First-principles data

Crystal & Symmetry & System & expt. & Functional & Remark & Result \\
\hline
triclinic Tl$_2$InBSe$_6$ & P1 & - & - & HSE06 hybrid DFT & - & computed E$_g$^dir 2.13 eV \\
rhombohedral LaYO$_3$ (lanthanum yttriate) & R3c & - & - & the RPA on formation and cohesion (on PBEsol's orbitals) & - & RPA energy of formation ΔE$_f$ -3.68 eV per atom \\
trigonal Co$_2$Cu & P-3m1 & - & - & r2SCAN meta-GGA & - & cell volume per atom 11.0 Å³/atom \\
orthorhombic Be$_2$PN$_3$ & Imm2 & - & - & the RPA on formation and cohesion (on PBEsol's orbitals) & - & RPA energy of formation ΔE$_f$ -1.06 eV per atom; RPA cohesive energy 5.09 eV per atom \\
trigonal Sm$_3$Ni$_5$Zn & P-3m1 & - & - & GGA-PBE & - & ΔE$_f$ -0.33 eV per atom \\
GdBeSi & P-6m2 & - & - & r2SCAN meta-GGA & - & computed VBM–CBM gap 0.00 eV \\
rhombohedral Nd$_2$O$_3$ (neodymia) & R-3c & - & Nd2O3 (C-form, Ia-3): optical gap = 4.0 eV (film, 298 K, UV absorption edge) & HSE06 hybrid DFT & 4f levels left out & computed E$_g$^dir 5.66 eV \\
tetragonal YBe$_2$C$_2$ & I4/mmm & - & - & the learned potential PET-MAD, at its own relaxed structure and not DFT's & - & MLIP-relaxed volume 9.73 Å³/atom; MLIP formation energy (MLIP-relaxed structures) -0.226 eV per atom; machine-learned force field energy above the hull of competing phases at MLFF-optimised geometries 142 meV/atom \\
CoAsO4 & Cmcm & - & - & r²SCAN+U & - & cell volume per atom 11.4 Å³/atom \\
monoclinic Pb$_3$SiO$_5$ & P2$_1$ & - & - & GGA-PBE & - & magnetic moment per atom 0.00 Bohr magnetons per atom \\
UAu2Bi7 & C2/m & - & - & r2SCAN meta-GGA & - & cell volume per atom 32.8 Å³/atom \\
tetragonal K$_2$Mn$_2$OS$_2$ & I4/mmm & - & - & a study of an altermagnet's splitting in HSE06 (with r²SCAN+rVV10's k-mesh correction) & - & mean AM spin splitting at the HSE06 level 0.583 eV \\
monoclinic CoMnF$_6$ & P2/c & transition: Néel & - & r²SCAN+U fit to orders, Monte Carlo & - & T_N from exchange constants fitted to spin-configuration energies 233 K \\
MnVO4 & C2/c & - & - & r²SCAN+U+rVV10 & - & D$_{calc}$ 3.94 g/cm3; energy relative to competing phases 15 meV/atom \\
orthorhombic K$_4$MoO$_4$(SO$_4$) & F222 & - & - & an optimally tuned hybrid (PBE-based, with a spin-orbit correction) & - & offset of the lowest direct gap above the band gap, calculated with the optimally tuned hybrid 0.04 eV \\
tetragonal EuIrGe & I4$_1$md & - & - & r2SCAN meta-GGA & - & maximum atomic magnetic moment μ$_{max}$ 6.70 μB; saturation magnetisation μ_0M_s 0.00 T; absolute spin polarisation at the Fermi level 0.0 %; E(lowest non-FM order) − E(FM) -9 meV per magnetic atom \\
GeSi2O6 & C2/c & - & - & G₀W₀@r²SCAN & - & minimum direct gap from r²SCAN-based G₀W₀ 8.63 eV; energy difference between the lowest direct and fundamental quasiparticle gaps (G₀W₀, r²SCAN starting point) 0.05 eV \\
Na2ZnTiO4 & C2221 & - & - & DD-r²SCANH with spin-orbit coupling & - & computed VBM–CBM gap 6.82 eV \\
tetragonal NbCoGeH & P4/nmm & - & - & r2SCAN meta-GGA & - & D$_{calc}$ 8.47 g/cm3; energy relative to competing phases 164 meV/atom; atomization energy per atom 4.56 eV per atom; electronic DOS g(E$_F$) 0.41 per eV per atom \\
trigonal KScP$_2$O$_7$ (potassium scandium pyrophosphate) & P312 & - & - & r2SCAN meta-GGA & - & optical permittivity ε$_{opt}$ 2.73; frequency of the lowest Γ-point optical mode 75 cm-1; max. Gamma-point phonon frequency (incl. LO/TO splitting) 1220 cm-1 \\
monoclinic NaLiSi$_2$ & C2/c & - & - & DFT-LDA & - & ΔE$_f$ -0.09 eV per atom \\
orthorhombic MgWTeO$_6$ & P2$_1$2$_1$2 & - & - & GGA-PBE & - & ΔE$_f$ -1.92 eV per atom \\
rhombohedral KAcTe$_2$ & R-3m & - & - & HSE06 hybrid DFT & - & computed VBM–CBM gap 2.51 eV \\
MgZnTi2O6 & R-3 & - & - & r2SCAN meta-GGA & - & computed E$_g$^dir 3.69 eV \\
cubic NaCrS$_2$ (sodium thiochromite) & Fd-3m & - & NaCrS2 (R-3m): volume = 17.67 Å³/atom (4 K, diffraction) & r2SCAN meta-GGA & - & cell volume per atom 17.5 Å³/atom \\
tetragonal LiZnPS$_4$ (lithium zinc thiophosphate) & I-4 & - & band gap = 3.38 eV (powder, optical gap) & HSE06 hybrid DFT & - & computed VBM–CBM gap 3.69 eV \\
ZnGeTe2 & Pnma & - & - & r²SCAN+D4 & - & D$_{calc}$ 5.68 g/cm3; energy relative to competing phases 75 meV/atom \\
NbMn2Fe4Ga6 & Immm & - & - & r2SCAN meta-GGA & - & magnetic moment per atom 1.00 Bohr magnetons per atom \\
Sr2CrRuO6 & Cmc21 & - & - & r²SCAN+U & - & computed E$_g$^dir 1.13 eV \\
monoclinic Li$_7$Lu$_8$AuO$_{16}$ & Pm & - & - & HSE06 hybrid DFT & - & magnetic moment per atom 0.00 Bohr magnetons per atom \\
monoclinic Sr$_2$Ti$_3$O$_8$ & C2/m & - & - & an optimally tuned hybrid (PBE-based) & - & tuned short-range Fock exchange fraction α 22.9 %; quadratic spread of the Wannier function used to tune the functional 1.21 Å² \\
half-Heusler ScPtSb & F-43m & - & - & GGA-PBE & - & D$_{calc}$ 9.20 g/cm3; energy relative to competing phases -245 meV/atom; atomization energy per atom 5.28 eV per atom \\